DFT results

compound	symmetry	system	method	remark	result	measured
ErNbO4	I-4m2	-2% biaxial strain in the (001) plane	DFT-PBEsol	doubtful: the average over energy may be far from the value at the Fermi level itself, and can even change the other way	density of states within about 0.2 eV of the Fermi level 1.075 states/eV per atom	-
orthorhombic ordered Sn0.5Ge0.5Se	Pmc21	uniaxial strain ε = +1% along [100]	GLLB-SC	doubtful: the k-points may have missed a band edge, or a crossing of bands	mean electron effective mass 0.24 m_e	-
MoSi2-type Zr2Pd	-	-	DFT-PBEsol	-	density of states within about 0.2 eV of the Fermi level 0.674 states/eV per atom; mean Fermi velocity 4.258 10⁵ m/s; shear modulus (Hill average) 52.10 GPa; Young's modulus (Hill average) 138.5 GPa; elastic constant C11 210.3 GPa; elastic constant C12 98.78 GPa	-
diamond (C)	-	uniaxial strain ε = +4.5% along [001]	Tersoff (force field)	-	volume 6 Å³/atom	unstrained C (Fd-3m): volume = 5.67 Å³/atom (293 K, diffraction)
trigonal Mg2ZnO3	P-3m1	uniaxial strain ε = -2% along [0001]	DFT-PBEsol	-	lowest optical phonon at the zone centre (negative if imaginary) 149.5 cm⁻¹	-
rhombohedral ScYN2	R-3m	-	PET-MAD-S 1.6 (machine-learned potential)	-	formation energy -2.1 eV/atom	-
BeSiCSe	-	freestanding sheet	DFT-HSE06	doubtful	ionization energy 5.6 eV	-
trigonal Ta2W3C2N3	P3m1	-	DFT-PBEsol	-	volume 10 Å³/atom	-
rhombohedral Ti7CN6	R-3m	-	PET-OMat-S (machine-learned potential)	-	formation energy -1.7 eV/atom	-
monoclinic SrZn2N2	P2/m	uniaxial strain ε = +1.6% along [100]	DFT-r2SCAN	-	lattice constant a 4.139 Å; lattice constant b 3.386 Å; lattice constant c 5.582 Å; density 5.470 g/cm³; mean distance to the nearest neighbour 2.096 Å; shortest distance from Sr to its first shell of neighbours 2.674 Å	-
TaGeC2	P63mc	-	DFT (LDA)	-	volume 13 Å³/atom	-
monoclinic CoAu2Cu	C2/m	under biaxial strain of +1% in the (100) plane	revPBE	-	net magnetic moment 0.4 μB/atom	-
Cd3Zn3C2Te2	Cmm2	+1.2% biaxial strain in the (001) plane	DFT-PBE	-	energy relative to the unstrained cell 2.028 meV/atom; mean in-plane stress, positive in tension 1.264 GPa	-
tetragonal ordered Sn0.5Si0.5O2	P-421m	-	HSEsol	-	theoretical smallest direct gap 3.871 eV	-
tetragonal GeSi5	I-4m2	under 1 GPa	GFN1-xTB (tight binding)	-	volume 22 Å³/atom	-
MnHgPb	P-43m	-	DFT-PBE	-	volume 25 Å³/atom	-
monoclinic Mg2ScGa3O8	Cm	under biaxial strain of +0.75% in the (001) plane	DFT-PBE	-	lattice constant a 17.18 Å; lattice constant b 3.310 Å; lattice constant c 5.657 Å; density 4.477 g/cm³; mean distance to the nearest neighbour 1.974 Å; shortest distance from Ga to its first shell of neighbours 1.886 Å	-
tetragonal Pb2HfSnO6	I4mm	constrained to the Pb2HfTiO6 lattice	DFT-PBEsol	-	hole mass (harmonic mean over directions) 0.556 m_e	-
cubic Ni2TiO4	Fd-3m	-	DFT-PBE	doubtful: it includes the strain energy of another functional's geometry	formation energy -1.6 eV/atom	-
GeSb2S2Te2	Imm2	-	PET-OMat-S (machine-learned potential)	-	lowest optical phonon at the zone centre (negative if imaginary) -115.2 cm⁻¹	-
tetragonal GeSc2Se2Te2	I-4m2	under biaxial strain of -2% in the (001) plane	DFT-PBEsol	-	energy relative to the unstrained cell 11.29 meV/atom; mean in-plane stress, positive in tension -3.586 GPa	-
rhombohedral InGaS3	R32	-	DFT-r2SCAN	-	volume 20 Å³/atom	-
cubic CsPbCl3	Pm-3m	under biaxial strain of -1.6% in the (111) plane	DFT-PBEsol	-	energy relative to the unstrained cell 1.376 meV/atom; mean in-plane stress, positive in tension -0.360 GPa	-
monoclinic ordered Sc0.875Al0.125N	C2/m	uniaxial strain ε = +1.5% along [010]	DFT-PBEsol	-	lattice constant a 13.61 Å; lattice constant b 3.174 Å; lattice constant c 10.34 Å; density 4.313 g/cm³; mean distance to the nearest neighbour 2.185 Å; shortest distance from N to its first shell of neighbours 2.153 Å	-